Simulation summary

* Ag2 Bi2 O3 S1 [Imm2, No. 44]: HSE06@PBE calculated band gap 0.83 eV
* Mg2 O3 Zn1 [Pmmm, No. 47]: vdW-DF-C09 calculated band gap 2.42 eV
* Mg1 O6 Sn5 [Cm, No. 8], +2.4% uniaxial strain along [010]: GGA-PBE calculated band gap 1.28 eV
* Li1 Mg2 Zn1 [Fm$\bar{3}$m, No. 225], on the lattice of LiMg2Hg: PBE+D3(BJ) calculated band gap 0.00 eV
* ordered In$_{0.5}$Ga$_{0.5}$P [P3m1, No. 156], -1% uniaxial strain along [0001]: PBEsol+D3(BJ) calculated band gap 0.72 eV [measured: unstrained In0.5Ga0.5P (alloy, F-43m): band gap = 1.9 eV (295 K)]
* tetragonal barium metatitanate [P4mm, No. 99]: HSE03 calculated band gap 2.99 eV [measured: band gap = 3.3 eV (n-type)]
* Ge2 Sb1 Sc1 Se5 [P3m1, No. 156]: GGA-PBEsol calculated band gap 0.57 eV
* Cd1 S1 Se1 Sn1 [Amm2, No. 38], at 6 GPa: GGA-PBEsol calculated band gap 0.00 eV
* Co4 Hf1 Si4 Zr1 [P4/mmm, No. 123], +1.2% uniaxial strain along [110]: r²SCAN+rVV10 calculated band gap 0.00 eV
* Cd1 Sb2 Sn1 [R3m, No. 160], -1.5% biaxial strain in the (0001) plane: revTPSS calculated band gap 0.00 eV
* F6 K1 Na1 Zn2 [Fm$\bar{3}$m, No. 225], +1.5% uniaxial strain along [001]: HSE06@PBE calculated band gap 5.82 eV
* ordered Ca$_2$Sb$_{0.5}$As$_{0.5}$ [I4mm, No. 107]: GGA-PBEsol calculated band gap 0.00 eV
* sodium metagermanate [Cmc2$_1$, No. 36]: PBEsol+D3 calculated band gap 3.04 eV
* Mo3 Re1 S8 [Pmm2, No. 25], -3% biaxial strain in the (010) plane: GGA-PBE calculated band gap 0.00 eV
* ε-gallium monotelluride: PBE0 calculated band gap 1.46 eV [measured: GaTe (layered, C2/m): band gap = 1.8 eV (0 K)]
* ordered Sn$_{0.5}$Ge$_{0.5}$O$_2$ [Pmn2$_1$, No. 31]: RPBE calculated band gap 0.75 eV
* Li2TaNbO6 [R3]: GW (G0W0 from PBE) calculated band gap 5.15 eV
* scandium orthoniobate [I4$_1$/a, No. 88], at 5 GPa: optB88-vdW calculated band gap 3.34 eV [measured: ScNbO4 (P2/c): optical gap = 4.8 eV (from a fit with excitons, not a Tauc plot, at room temperature, by diffuse reflectance, on a powder)]
* ordered Ge$_{0.5}$Si$_{0.5}$C [P6$_3$mc, No. 186], on the lattice of SnSiC2: HSE06@PBE calculated band gap 2.87 eV
* InGa3PAs3 [Pmm2], -1.5% uniaxial strain along [010]: HSE03 calculated band gap 0.82 eV
* α-CsCl [Pm-3m], at 1.5 GPa: r²SCAN calculated band gap 5.78 eV [measured: CsCl (Pm-3m) at ambient pressure: band gap = 8.3 eV]
* H4FeO2Cl2 [C2/m], +1.5% biaxial strain in the (010) plane: GGA-PBE calculated band gap 0.00 eV
* wurtzite magnesium telluride, -0.5% biaxial strain in the (0001) plane: GGA-PBE calculated band gap 2.38 eV [measured: unstrained MgTe (β, wurtzite, P63mc): band gap = 3.49 eV (direct)]
* C54 TiSi2 [Fddd], at 4 GPa: r²SCAN calculated band gap 0.00 eV [measured: TiSi2 (Fddd) at ambient pressure: band gap = 0 eV (a metal, no gap)]